DFT results

crystal; symmetry; system; theory; result; observed
ordered Cd0.6Zn0.4O; #139; in the Mg3Zn2O5 lattice; HSEsol; calculated band gap 1.66 eV; Cd0.6Zn0.4O (alloy, Fm-3m): optical gap 3.0 eV (film, Transmission and reflection)
Sr3ScNbO7; #107; -; PBE+rVV10L; mean electron effective mass 0.43 electron masses; -
TiNbSiGe; Pmm2; -1% biaxial strain in the (001) plane; RPBE; density of states within about 0.2 eV of the Fermi level 0.528 states/eV per atom; -
KEuHfNbO6; #216; -; PBE+U; net magnetic moment 0.70 μB per atom; -